{"formula": "tetragonal Cd1 Ge1 In2 N4", "sg": "I-42m", "xc": "r2SCAN meta-GGA", "lowest mode Grüneisen parameter among Γ-point phonons above 50 cm⁻¹": 0.01, "Grüneisen parameter γ of the highest Γ-point mode": 1.35, "dω/dP of the highest-frequency Γ-point mode [cm⁻¹ per GPa]": 6.37, "highest Γ-point phonon frequency without LO–TO splitting [cm^-1]": 707, "pressure derivative of the highest Raman-active phonon frequency [cm⁻¹ per GPa]": 6.37, "B (hydrostatic compression) [GPa]": 150}
{"formula": "monoclinic Al3 Be2 Mn2 Rh5 Se16", "sg": "P2", "xc": "r2SCAN meta-GGA", "lowest mode Grüneisen parameter among Γ-point phonons above 50 cm⁻¹": -0.19, "Grüneisen parameter γ of the highest Γ-point mode": 2.17, "dω/dP of the highest-frequency Γ-point mode [cm⁻¹ per GPa]": 10.72, "highest Γ-point phonon frequency without LO–TO splitting [cm^-1]": 424, "pressure derivative of the highest Raman-active phonon frequency [cm⁻¹ per GPa]": 10.72, "B (hydrostatic compression) [GPa]": 86}
{"formula": "orthorhombic YF3", "observed": "highest zone-centre phonon 514 cm⁻¹ (295 K, polarized Raman)", "xc": "r2SCAN meta-GGA", "lowest mode Grüneisen parameter among Γ-point phonons above 50 cm⁻¹": -0.51, "Grüneisen parameter γ of the highest Γ-point mode": 1.27, "dω/dP of the highest-frequency Γ-point mode [cm⁻¹ per GPa]": 5.59, "highest Γ-point phonon frequency without LO–TO splitting [cm^-1]": 511, "∂ω/∂P (highest-energy Raman-active phonon) [cm⁻¹ per GPa]": 5.59, "B (hydrostatic compression) [GPa]": 116}
{"formula": "trigonal Al1 Fe2 Ge2", "sg": "P3m1", "xc": "r2SCAN+rVV10", "lowest mode Grüneisen parameter among Γ-point phonons above 50 cm⁻¹": 0.66, "Grüneisen parameter γ of the highest Γ-point mode": 1.45, "pressure derivative of the highest Raman-active phonon frequency [cm⁻¹ per GPa]": 5.29, "dω/dP of the highest-frequency Γ-point mode [cm⁻¹ per GPa]": 5.29, "highest Γ-point phonon frequency without LO–TO splitting [cm^-1]": 376, "B (hydrostatic compression) [GPa]": 103}
{"formula": "rhombohedral Be2 Co4 Ge3", "sg": "R-3m", "xc": "r2SCAN meta-GGA", "lowest mode Grüneisen parameter among Γ-point phonons above 50 cm⁻¹": 1.36, "Grüneisen parameter γ of the highest Γ-point mode": 2.04, "dω/dP of the highest-frequency Γ-point mode [cm⁻¹ per GPa]": 4.73, "highest Γ-point phonon frequency without LO–TO splitting [cm^-1]": 436, "pressure derivative of the highest Raman-active phonon frequency [cm⁻¹ per GPa]": 4.73, "B (hydrostatic compression) [GPa]": 188}